Within GGA-PBEsol, TaSiC2 (P3m1) is found to have a crystallographic density D_x of 7.935 g/cm3, an average nearest-neighbor distance ⟨d_NN⟩ of 1.955 angstrom, a unit-cell parameter a of 3.196 angstrom, a cell length c of 5.515 angstrom and an average Ta-site bond length (4 nearest neighbors) of 2.075 angstrom.

ordered Hf0.5Ti0.5 (P4/mmm) was studied in GGA-PBEsol, where its crystallographic density D_x equals 9.870 g/cm3, its average nearest-neighbor distance ⟨d_NN⟩ equals 2.983 angstrom, its mean Hf–neighbor distance (12 nearest neighbors) equals 2.998 angstrom and its mean Ti–neighbor distance (12 nearest neighbors) equals 2.998 angstrom.

Within GGA-PBEsol, 4H-Au is found to have a crystallographic density D_x of 19.21 g/cm3, an average nearest-neighbor distance ⟨d_NN⟩ of 2.869 angstrom, a unit-cell parameter a of 2.869 angstrom, a cell length c of 9.555 angstrom and an average Au-site bond length (12 nearest neighbors) of 2.888 angstrom. Measurements on Au (fc cubic, Fm-3m) find a density of 19.3 g/cm³ (293 K).

Cs3NaI4 (Pm-3m) was studied in GGA-PBEsol, where its crystallographic density D_x equals 3.720 g/cm3, its average nearest-neighbor distance ⟨d_NN⟩ equals 3.729 angstrom, its unit-cell parameter a equals 7.458 angstrom, its mean Na–neighbor distance (6 nearest neighbors) equals 3.729 angstrom and its mean Cs–neighbor distance (6 nearest neighbors) equals 3.729 angstrom.

Within GGA-PBEsol, TiMoCo6 (P-6m2) is found to have a crystallographic density D_x of 9.370 g/cm3, an average nearest-neighbor distance ⟨d_NN⟩ of 2.438 angstrom, a unit-cell parameter a of 5.020 angstrom, a cell length c of 4.039 angstrom and an average Mo-site bond length (12 nearest neighbors) of 2.512 angstrom.

Within GGA-PBEsol, cubic Ca3PCl3 (-1.5% isotropic strain within the (001) plane) is found to have a crystallographic density D_x of 2.466 g/cm3, an average nearest-neighbor distance ⟨d_NN⟩ of 2.771 angstrom, a minimum distance from P to its nearest neighbors of 2.771 angstrom, a maximum distance from P to its first-shell neighbors of 2.824 angstrom and an out-of-plane strain ε_⊥ for the (001) orientation of 0.396 %.

CaF2 (Fm-3m) (+1.5% biaxial strain in the (001) plane) was studied in GGA-PBEsol, where its crystallographic density D_x equals 3.179 g/cm3, its average nearest-neighbor distance ⟨d_NN⟩ equals 2.366 angstrom, its minimum distance from Ca to its nearest neighbors equals 2.366 angstrom, its maximum distance from Ca to its first-shell neighbors equals 2.366 angstrom and its out-of-plane strain ε_⊥ for the (001) orientation equals -0.823 %. Experiment gives unstrained CaF2 (Fm-3m) a density of 3.179 g/cm³ (298 K, given as specific gravity).

Within GGA-PBEsol, zinc-blende GaAs (F-43m) (-1.5% uniaxial strain along [110]) is found to have a crystallographic density D_x of 5.335 g/cm3, an average nearest-neighbor distance ⟨d_NN⟩ of 2.440 angstrom, a minimum distance from As to its nearest neighbors of 2.440 angstrom, a maximum distance from As to its first-shell neighbors of 2.451 angstrom and an average lateral strain of 0.310 %. In the lab, unstrained GaAs (zincblende, F-43m) shows a density of 5.316 g/cm³ (300 K).

Within GGA-PBEsol, thortveitite (Sc2Si2O7) (C2/m) is found to have a crystallographic density D_x of 3.387 g/cm3, an average nearest-neighbor distance ⟨d_NN⟩ of 1.715 angstrom, a unit-cell parameter a of 6.487 angstrom, a unit cell dimension b of 8.502 angstrom, a cell length c of 4.702 angstrom and a lattice angle β of the conventional cell of 102.6 degrees. When it is measured, the density is 3.39 g/cm³ and a = 6.503, b = 8.498, c = 4.682 Å (structure refinement, on the paper's own axes).

Within GGA-PBEsol, Ti2CIn MAX phase is found to have a crystallographic density D_x of 6.298 g/cm3, an average nearest-neighbor distance ⟨d_NN⟩ of 2.330 angstrom, a unit-cell parameter a of 3.108 angstrom, a cell length c of 14.03 angstrom and an average In-site bond length (6 nearest neighbors) of 3.000 angstrom. Experiment gives it a density of 6.19 g/cm³ (X-ray diffraction) and a = 3.13, c = 14.06 Å (MAX phase).

Within r²SCAN, L12 Pd3Pt is found to have a crystallographic density D_x of 14.20 g/cm3, an average nearest-neighbor distance ⟨d_NN⟩ of 2.770 angstrom, a unit-cell parameter a of 3.918 angstrom, a mean Pd–neighbor distance (12 nearest neighbors) of 2.770 angstrom and a mean Pt–neighbor distance (12 nearest neighbors) of 2.770 angstrom.

Within GGA-PBEsol, zinc-blende ZnS (F-43m) (-1.2% biaxial strain in the (001) plane) is found to have a crystallographic density D_x of 4.266 g/cm3, an average nearest-neighbor distance ⟨d_NN⟩ of 2.310 angstrom, a minimum distance from S to its nearest neighbors of 2.310 angstrom and a maximum distance from S to its first-shell neighbors of 2.310 angstrom. Experiment gives unstrained ZnS (β, F-43m) a density of 4.09 g/cm³ (300 K).

Within r²SCAN, CsN2 (I4/mmm) is found to have a crystallographic density D_x of 3.447 g/cm3, an average nearest-neighbor distance ⟨d_NN⟩ of 1.794 angstrom, a unit-cell parameter a of 4.609 angstrom, a cell length c of 7.297 angstrom and an average first-shell bond length around the N site of 1.155 angstrom.

RbLaS2 (R-3m) was studied in GGA-PBEsol, where its crystallographic density D_x equals 4.023 g/cm3, its average nearest-neighbor distance ⟨d_NN⟩ equals 3.003 angstrom, its unit-cell parameter a equals 4.269 angstrom, its cell length c equals 22.64 angstrom and its average Rb-site bond length (6 nearest neighbors) equals 3.350 angstrom. In experiments on RbLaS2 (R-3m), a = 4.296 Å (X-ray diffraction).

Nb4Fe3RuSb4 (P-43m) was studied in GGA-PBEsol, where its crystallographic density D_x equals 8.880 g/cm3, its average nearest-neighbor distance ⟨d_NN⟩ equals 2.567 angstrom, its unit-cell parameter a equals 5.952 angstrom, its mean Fe–neighbor distance (8 nearest neighbors) equals 2.563 angstrom and its mean Ru–neighbor distance (8 nearest neighbors) equals 2.622 angstrom.

Within GGA-PBEsol, ordered LiZnAs0.5P0.5 (P-4m2) is found to have a crystallographic density D_x of 4.314 g/cm3, an average nearest-neighbor distance ⟨d_NN⟩ of 2.486 angstrom, a mean P–neighbor distance (8 nearest neighbors) of 2.481 angstrom and a mean As–neighbor distance (8 nearest neighbors) of 2.523 angstrom.

PbSb2O6-type SrSb2O6 was studied in GGA-PBEsol, where its crystallographic density D_x equals 5.412 g/cm3, its average nearest-neighbor distance ⟨d_NN⟩ equals 2.066 angstrom, its unit-cell parameter a equals 5.304 angstrom, its cell length c equals 5.378 angstrom and its average Sr-site bond length (6 nearest neighbors) equals 2.540 angstrom. As measured, it has a = 5.272, c = 5.366 Å (294 K, diffraction).

Within GGA-PBEsol, AlNi (R-3m) is found to have a crystallographic density D_x of 5.829 g/cm3, an average nearest-neighbor distance ⟨d_NN⟩ of 2.482 angstrom, a unit-cell parameter a of 2.702 angstrom, a cell length c of 11.59 angstrom and an average Ni-site bond length (12 nearest neighbors) of 2.592 angstrom. When AlNi (Pm-3m) is measured, the density is 5.9 g/cm³ (298 K).

ordered In0.5Al0.5P (P-4m2) was studied in GGA-PBEsol, where its crystallographic density D_x equals 3.725 g/cm3, its average nearest-neighbor distance ⟨d_NN⟩ equals 2.419 angstrom, its unit-cell parameter a equals 4.005 angstrom, its cell length c equals 5.664 angstrom and its average In-site bond length (4 nearest neighbors) equals 2.526 angstrom.

Within GGA-PBEsol, rock-salt NbC (Fm-3m) (-1.6% biaxial strain in the (001) plane) is found to have a crystallographic density D_x of 8.115 g/cm3, an average nearest-neighbor distance ⟨d_NN⟩ of 2.189 angstrom, a minimum distance from Nb to its nearest neighbors of 2.189 angstrom, a maximum distance from Nb to its first-shell neighbors of 2.239 angstrom and an out-of-plane strain ε_⊥ for the (001) orientation of 0.650 %. Experimentally, unstrained NbC (face-centred cubic, Fm-3m) has a density of 7.82 g/cm³.

defect chalcopyrite CdIn2Se4 (I-4) was studied in GGA-PBEsol, where its crystallographic density D_x equals 5.533 g/cm3, its average nearest-neighbor distance ⟨d_NN⟩ equals 2.610 angstrom, its unit-cell parameter a equals 5.848 angstrom, its cell length c equals 11.55 angstrom and its mean In–neighbor distance (4 nearest neighbors) equals 2.606 angstrom. In the lab, it shows a density of 5.54 g/cm³ (β) and a = 5.81 Å (β, 300 K).

Within GGA-PBEsol, Ga2AlSbAs2 (I-4m2) is found to have a crystallographic density D_x of 4.917 g/cm3, an average nearest-neighbor distance ⟨d_NN⟩ of 2.501 angstrom, a unit-cell parameter a of 4.128 angstrom, a cell length c of 17.36 angstrom and an average Sb-site bond length (4 nearest neighbors) of 2.602 angstrom.

Within GGA-PBEsol, AlB2-type HfB2 (P6/mmm) is found to have a crystallographic density D_x of 11.35 g/cm3, an average nearest-neighbor distance ⟨d_NN⟩ of 2.037 angstrom, a unit-cell parameter a of 3.129 angstrom, a cell length c of 3.452 angstrom and an average Hf-site bond length (12 nearest neighbors) of 2.498 angstrom. As measured, it has a density of 11.19 g/cm³ (hexagonal, theoretical density) and a = 3.14, c = 3.47 Å (C32).

HgS (P3_121) was studied in GGA-PBEsol, where its crystallographic density D_x equals 9.377 g/cm3, its average nearest-neighbor distance ⟨d_NN⟩ equals 2.655 angstrom, its unit-cell parameter a equals 3.874 angstrom, its cell length c equals 9.511 angstrom and its shortest Hg nearest-neighbor distance equals 2.655 angstrom. Experiment gives it a density of 8.12 g/cm³ (cinnabar, 293 K) and a = 4.149, c = 9.495 Å (α, cinnabar).

Within GGA-PBEsol, ordered Cs0.75K0.25Br (Pm-3m) is found to have a crystallographic density D_x of 3.537 g/cm3, an average nearest-neighbor distance ⟨d_NN⟩ of 3.542 angstrom, a unit-cell parameter a of 7.085 angstrom, a mean K–neighbor distance (6 nearest neighbors) of 3.542 angstrom and a mean Cs–neighbor distance (6 nearest neighbors) of 3.542 angstrom.

Within GGA-PBEsol, 3R-CaGe2 is found to have a crystallographic density D_x of 4.385 g/cm3, an average nearest-neighbor distance ⟨d_NN⟩ of 2.711 angstrom, a unit-cell parameter a of 3.949 angstrom, a cell length c of 15.59 angstrom and an average Ge-site bond length (3 nearest neighbors) of 2.535 angstrom.

Within GGA-PBEsol, In4P3N (P-43m) is found to have a crystallographic density D_x of 5.205 g/cm3, an average nearest-neighbor distance ⟨d_NN⟩ of 2.346 angstrom, a unit-cell parameter a of 5.653 angstrom, a mean P–neighbor distance (4 nearest neighbors) of 2.525 angstrom and a mean N–neighbor distance (4 nearest neighbors) of 2.239 angstrom.

Within GGA-PBEsol, GaAlP2 (P-4m2) is found to have a crystallographic density D_x of 3.251 g/cm3, an average nearest-neighbor distance ⟨d_NN⟩ of 2.361 angstrom, a unit-cell parameter a of 3.856 angstrom, a cell length c of 5.448 angstrom and an average P-site bond length (4 nearest neighbors) of 2.361 angstrom.

Within GGA-PBEsol, BaAuP (P6_3/mmc) is found to have a crystallographic density D_x of 8.165 g/cm3, an average nearest-neighbor distance ⟨d_NN⟩ of 2.804 angstrom, a unit-cell parameter a of 4.356 angstrom, a cell length c of 9.039 angstrom and an average P-site bond length (3 nearest neighbors) of 2.515 angstrom. As measured, it has a = 4.407, c = 8.998 Å (diffraction).

TiGe3 (I4/mmm) was studied in GGA-PBEsol (remark: doubtful), where its crystallographic density D_x equals 6.682 g/cm3.

ordered CuBr0.75Cl0.25 (P-43m) was studied in GGA-PBEsol, where its crystallographic density D_x equals 5.238 g/cm3, its average nearest-neighbor distance ⟨d_NN⟩ equals 2.342 angstrom, its unit-cell parameter a equals 5.516 angstrom, its mean Br–neighbor distance (4 nearest neighbors) equals 2.422 angstrom and its mean Cl–neighbor distance (4 nearest neighbors) equals 2.294 angstrom.

alpha-Sn (Fd-3m) was studied in GGA-PBEsol, where its crystallographic density D_x equals 5.646 g/cm3, its average nearest-neighbor distance ⟨d_NN⟩ equals 2.831 angstrom, its unit-cell parameter a equals 6.537 angstrom and its average Sn-site bond length (4 nearest neighbors) equals 2.831 angstrom. Measurements on it find a density of 5.75 g/cm³ (grey tin, 293 K) and a = 6.489 Å (gray, 298 K).